In experiments on SrZnO2 (Pnma), the volume is 13.90 Å³/atom (diffraction). We ran r²SCAN on strontium zinc oxide (SrZnO2) (space group P4/mmm, tetragonal) and found that its volume is 13.8 Å³ per atom.
When Ag2HgGeSe4 (space group I-4, tetragonal) is calculated with r²SCAN+rVV10, the net magnetic moment is 0.00 μB per atom.
We ran r²SCAN on the (001) surface of Hf4Ir2Pd2Sn2SbAs (space group Pm) and found that its surface energy is 1.39 J/m².
We ran PET-MAD, on structures that it relaxed and DFT didn't on the (010) Sr4Zn2Ge surface (space group Pnma, orthorhombic) (remark: on (010), with the saddle 0.08 eV below the gas) and found that its barrier to splitting gaseous NH3 by a learned potential, which relaxed the structures is 0.00 eV.
We ran r²SCANh on K7PbPdTa7O24 (space group R3m) and found that its calculated band gap with spin-orbit coupling is 2.08 eV, its density is 7.38 g/cm³ and its energy above competing phases is 27 meV/atom.
We ran r²SCAN on CaPd4Au8 (space group I4/mmm, tetragonal) and found that its net magnetic moment is 0.00 μB per atom.
We ran learned potential, on a structure that it relaxed and DFT didn't on the (10-12) MnCoSb2 surface (space group P-3m1, trigonal) (slab: large) and found that its adsorption energy of H by a learned potential, on a structure that it relaxed and DFT didn't is 0.01 eV, its adsorption energy of S by a learned potential, on a structure that it relaxed and DFT didn't is -1.06 eV and its adsorption energy of H less that of S by a learned potential, on a structure that it relaxed and DFT didn't is 1.08 eV.
We ran HSE06 on GdBi7MnGe7Te20 (space group Cm, monoclinic) and found that its calculated band gap is 1.01 eV.
When NdBeB2ON3 (space group P31c, trigonal) is calculated with r²SCAN (remark: 4f levels left out), the calculated band gap is 2.35 eV.
We ran r²SCAN+D4 on TaMoSbTe3 (space group Pmn2_1, orthorhombic) and found that its density is 8.46 g/cm³ and its states at Fermi level is 0.508 per eV per atom.
When O vacancy in CsTlMgSnO4 (space group R3) is calculated with the study of a defect (r²SCAN, against HSE06's band edges), the defect's formation energy in mid-gap, under the growth that favours it is 1.20 eV.
We ran r²SCAN on InSiAsO6 (space group P312, trigonal) and found that its net magnetic moment is 0.00 μB per atom.
We ran r²SCAN on the (0001) KPa3P4 surface (space group R-3m, rhombohedral) and found that its surface energy is 0.58 J/m².
When ReCo3Ge5Te3 (space group Pc, monoclinic) is calculated with r²SCAN, the calculated least direct gap is 0.37 eV.
We ran PBEsol on CaSn (space group Cmcm, orthorhombic) and found that its net magnetic moment is 0.00 μB per atom.
We ran r²SCAN on Zr19N20 (space group R3m, rhombohedral) and found that its shear modulus is 166 GPa and its Young's modulus is 407 GPa.
We ran r²SCAN on EuMg11Si12O36 (space group Pmm2, orthorhombic) and found that its shear modulus is 119 GPa and its Young's modulus is 301 GPa.
We ran r²SCAN+rVV10, against HSE06's band edges on interstitial H (H_i) in γ-indium monoselenide (space group R3m, rhombohedral) and found that its defect's donor level, below the conduction-band bottom is 0.48 eV, its defect's acceptor level, above the valence-band top is 0.67 eV, its defect's deepest level, from the nearer band edge is 0.48 eV and its formation energy of interstitial H⁺ at the valence-band top is 1.21 eV.
When LiThTl2 (space group Fm-3m) is calculated with BEEF-vdW, the volume is 27.3 Å³ per atom.
When Li2MgO2 (space group Ibca, orthorhombic) is calculated with r²SCAN, the volume is 10.0 Å³ per atom.
When Y2ThSiON4 (space group Fmm2, orthorhombic) is calculated with r²SCAN, the volume is 12.6 Å³ per atom.
We ran r²SCAN on the (111) ZrCuGe2 surface (space group P4/nmm, tetragonal) and found that its work function is 4.39 eV.
We ran r²SCAN+U ΔSCF, scaled to measurement on Gd8Lu4Al17Si3O45N3 (space group P1, triclinic) and found that its estimated energy of Ce³⁺'s lowest 4f-5d absorption is 2.34 eV.
We ran r²SCAN on KTi6O12 (space group C2/m, monoclinic) (remark: the magnetic order is undecided) and found that its largest atomic moment is 0.14 μB, its magnetisation is 0.05 T, its size of the spin polarisation at Fermi level is 81 % and its lead of parallel spins over the best other order is 0.0 meV per magnetic atom.
We ran HSE06 on YAl3C3 (space group Pbca, orthorhombic) and found that its calculated band gap is 0.64 eV.
When the (123) CaHgMo2O8 surface (space group I-4, tetragonal) is calculated with r²SCAN, the surface energy is 0.58 J/m².
When L21 Au2CuAl is calculated with r²SCAN, the density is 13.31 g/cm³, the energy above competing phases is -2 meV/atom, the cohesive energy is 3.84 eV/atom and the states at Fermi level is 0.25 per eV per atom.
We ran r²SCAN on the (110) facet of dibismuth trimolybdenum dodecaoxide (Bi2Mo3O12) (space group Pba2, orthorhombic) and found that its ionization potential is 7.65 eV.
We ran HSE06 on MgZnTe2 (space group P-4m2, tetragonal) and found that its calculated band gap is 2.55 eV.
We ran r²SCAN on TiWN2 (space group Pnma, orthorhombic) and found that its volume is 9.7 Å³ per atom.
When the (310) Bi2GeO5 surface (space group Cmc2_1, orthorhombic) is calculated with the study of adsorption in HSE06 (starting from r²SCAN's structures), the adsorption energy of H by HSE06 is -0.46 eV.
We ran r²SCAN+rVV10 on HfSnO4 (space group Cmmm, orthorhombic) and found that its formation energy is -2.88 eV per atom.